With LDA, we obtain for cubic gallium monoarsenide (-1.2% uniaxial strain along [110]) a mean atomic volume of 22 A^3/atom. Experimentally, unstrained GaAs (F-43m) has a volume of 22.59 Å³/atom (diffraction).
With HSE06, we obtain for 2H-germanium a calculated min. direct gap of 0.304 eV.
With PBEsol, we obtain for cubic BaF2 (Fm-3m) (at 4 GPa) a bulk modulus B of 81 GPa. When BaF2 (Fm-3m) at ambient pressure is measured, the bulk modulus is 58.1 GPa (298 K, ultrasonic pulse superposition).
With PBEsol, we obtain for tetragonal AlGa₂P₂N (I4̄m2, no. 119) a mass density of 3.956 g cm⁻³, an average nearest-neighbor distance ⟨d_NN⟩ of 2.190 Å, an a-axis length of 3.642 Å, a lattice constant c of 15.34 Å and a N-site bond length averaged over the 4 nearest neighbours of 2.068 Å.
With PET-OMAD-S (machine-learned potential), we obtain for rocksalt sodium bromide (Fm3̄m, no. 225) a bulk modulus B of 21 GPa. Measurements on it find a bulk modulus of 19.9 GPa (298 K).
With PBEsol, we obtain for trigonal Al₂InP₂As (P3m1, no. 156) an a-axis length of 4.003 Å, a lattice constant c of 9.868 Å, a mass density of 3.707 g cm⁻³ and an average nearest-neighbor distance ⟨d_NN⟩ of 2.429 Å.
With PBE+D3, we obtain for Cs3KBr4 (Pm-3m) an electron band mass of 0.39 m0.
Calculations on hexagonal WHfN₂ (P6̄m2, no. 187) with PBEsol yield an a-axis length of 2.918 Å, a lattice constant c of 5.850 Å, a mass density of 15.03 g cm⁻³ and an average nearest-neighbor distance ⟨d_NN⟩ of 2.189 Å.
Calculations on GaAl2P2Sb (Cm) with PET-OMat-S (machine-learned potential) yield an E_f of -0.4 eV/atom.
Calculations on zincblende gallium monophosphide (F4̄3m, no. 216) (at 1 GPa) with PBEsol yield a calculated VBM–CBM gap of 1.4 eV. In the lab, GaP (zincblende, F-43m) at ambient pressure shows a band gap of 2.35 eV (0 K).
With GW (G0W0 from PBE), we obtain for B3 aluminium arsenide (at 2 GPa) a calculated min. direct gap of 3.220 eV. Measurements on AlAs (F-43m) at ambient pressure find a smallest direct gap of 3.13 eV (Gamma-Gamma).
Calculations on cubic niobium dihydride (Fm3̄m, no. 225) (on the lattice of VH2) with r2SCAN yield a room-temperature resistivity of 7 μΩ-cm.
Calculations on C15 LaPt2 (Fd-3m) with PBEsol yield a mass density of 15.12 g cm⁻³, an average nearest-neighbor distance ⟨d_NN⟩ of 2.897 Å, an a-axis length of 7.747 Å and a La-site bond length averaged over the 16 nearest neighbours of 3.248 Å. Measurements on it find a = 7.774 Å (diffraction).
Calculations on WMoIrPt (Pmm2) with r2SCAN yield a mean atomic volume of 15 A^3/atom.
With PBEsol, we obtain for KF (Fm-3m) a bulk modulus B of 34 GPa. Experiment gives it a bulk modulus of 34.2 GPa (4.2 K).
Calculations on cubic caesium auride (Pm3̄m, no. 221) (+1.6% biaxial strain in the (110) plane) with SevenNet-0+D3(BJ) (machine-learned potential) yield a mean atomic volume of 39 A^3/atom. Experiment gives unstrained CsAu (Pm-3m) a volume of 38.71 Å³/atom (diffraction).